First-principles data

Formula & Space group & System & experimental value & Functional & Remark & Result \\
\hline
trigonal AgAuCu & P3m1 & - & - & HSEsol & - & average DOS within approximately ±0.2 eV of the Fermi level 0.217 states/eV per atom \\
rock salt zinc telluride & - & - & ZnTe (F-43m): formation enthalpy = -28.1 kcal/mol (298 K) & PBEsol & - & ΔH$_f$ -0.16 eV/atom \\
monoclinic ordered Mo$_{0.25}$W$_{0.75}$O$_3$ & Pm & +0.8% biaxial strain in the (001) plane & - & PET-MAD-S 1.6 (machine-learned potential) & without LO-TO splitting & highest optical phonon frequency at Γ 1001 cm⁻¹ \\
tetragonal gallium vanadate (GaVO$_4$) & I$\bar{4}$ & - & - & HSE12 & - & calculated direct band gap 5.887 eV \\
tetragonal As$_4$BeGeSiZn & I$\bar{4}$ & - & - & r2SCAN & - & ΔH$_f$ -0.26 eV/atom \\
trigonal Al$_2$AsIn$_4$Sb$_5$ & P3m1 & - & - & AM05 & - & ΔH$_f$ -0.10 eV/atom \\
rhombohedral PbSSeSn & R3m & at 3 GPa & - & PBEsol & - & softest optical mode frequency at q = 0 (negative if unstable) 71.52 cm⁻¹ \\
rhombohedral AcH$_6$Rh & R$\bar{3}$m & - & - & r2SCAN & - & ΔH$_f$ -0.57 eV/atom \\
orthorhombic IrN$_2$RhSr$_2$ & Pmmm & - & - & r2SCAN & - & mass density 7.466 g cm⁻³; nearest-neighbor distance averaged over all atoms 2.155 Å; unit-cell parameter a 3.745 Å; unit-cell parameter b 3.775 Å; cell parameter along the c axis 7.841 Å; average nearest-neighbor distance at the 2-coordinate Rh site 1.888 Å \\
Ni2Si & Fm-3m & - & Ni2Si (P63/mmc): volume = 10.22 Å³/atom (diffraction) & PET-OMat-S (machine-learned potential) & - & cell volume per atom 12.5 Å³/atom \\
Al2BP2As & I-4m2 & -2.4% biaxial strain in the (001) plane & - & LDA & - & cell volume per atom 17.1 Å³/atom \\
Cd2OSe & P3m1 & at 1 GPa & - & r2SCAN & - & unit-cell parameter a 3.903 Å; cell parameter along the c axis 6.546 Å; mass density 6.149 g cm⁻³; nearest-neighbor distance averaged over all atoms 2.303 Å; average nearest-neighbor distance at the 4-coordinate Se site 2.585 Å \\
Mn2Fe3 & Fmmm & at 3 GPa & - & PBEsol & - & calculated E$_{gap}$ 0.00 eV \\
orthorhombic ordered Ba$_{0.25}$Ca$_{0.75}$Te & Cmmm & - & - & PBEsol & - & softest optical mode frequency at q = 0 (negative if unstable) 48.46 cm⁻¹; mean electronic dielectric constant ε$_∞$ 6.797; polarization-averaged long-wavelength refractive index 2.607 \\
chalcopyrite silver indium telluride & - & +2.25% uniaxial strain along [110] & - & HSE06 & - & softest optical mode frequency at q = 0 (negative if unstable) 31.96 cm⁻¹ \\
orthorhombic H$_4$PtSr & Immm & - & - & r2SCAN & - & cell volume per atom 12.3 Å³/atom \\
Al2Ge & P63/mmc & - & - & PBEsol & - & calculated E$_{gap}$ 0.00 eV \\
tetragonal AlAuTe$_2$ & I$\bar{4}$2d & - & - & HSEsol & - & calculated E$_{gap}$ 1.04 eV \\
trigonal In$_2$N$_3$Sc & P$\bar{3}$m1 & -1.5% biaxial strain in the (0001) plane & - & r2SCAN & - & lattice strain perpendicular to the (0001) planes 0.790 % \\
rhombohedral AuBaInPt & R3m & - & - & AM05 & - & average DOS within approximately ±0.2 eV of the Fermi level 0.483 states/eV per atom; Fermi-surface average of v$_F$ 6.333 10⁵ m/s \\
wurtzite cadmium(II) sulfide & - & -2.25% uniaxial strain along [1-100], other dimensions held & CdS (F-43m): highest zone-centre phonon = 246 cm⁻¹ (film, 4.1 nm, 100 K, in situ resonant Raman) & r2SCAN & without LO-TO splitting & highest optical phonon frequency at Γ 305 cm⁻¹ \\
orthorhombic As$_2$CaSrZn & Cmc2$_1$ & - & - & HSE06 & - & cell volume per atom 25.3 Å³/atom \\
tetragonal ordered CuS$_{0.5}$Te$_{0.5}$ & P$\bar{4}$m2 & - & - & r2SCAN & - & cell volume per atom 20.7 Å³/atom \\
monoclinic AgLa$_2$Rh$_2$ & P2/m & - & - & PET-MAD-S 1.6 (machine-learned potential) & - & cell volume per atom 23.3 Å³/atom \\
Ruddlesden-Popper Ba2SnO4 & I4/mmm & +1.6% biaxial strain in the (001) plane & - & PBEsol & - & static dielectric constant κ 22.8 \\
trigonal C$_3$Nb$_3$TaTi$_2$ & P3m1 & - & - & r2SCAN+rVV10+SOC & - & calculated E$_{gap}$ 0.00 eV \\
Ag2CdVTe4 & I-42m & -0.5% uniaxial strain along [001] & - & r2SCAN & - & softest optical mode frequency at q = 0 (negative if unstable) 32.54 cm⁻¹ \\
tetragonal GaLa$_2$MgN & P4/mmm & - & - & HSE06 & - & average DOS within approximately ±0.4 eV of the Fermi level 0.281 states/eV per atom; max. Γ phonon freq. (computed cell) 451.3 cm⁻¹ \\
CH5NO2 & Pc & - & - & DD-RSH-CAM & - & calculated E$_{gap}$ 10.03 eV \\
monoclinic ordered Zn$_{0.5}$Hg$_{0.5}$O & C2/c & - & - & PBEsol & - & softest optical mode frequency at q = 0 (negative if unstable) 39.23 cm⁻¹ \\
orthorhombic MgPbSnTe$_3$ & Imm2 & - & - & r2SCAN & - & calculated E$_{gap}$ 0.30 eV \\
orthorhombic AgLaPd$_2$Pt$_2$ & Imm2 & - & - & PBEsol & - & ΔH$_f$ -0.61 eV/atom \\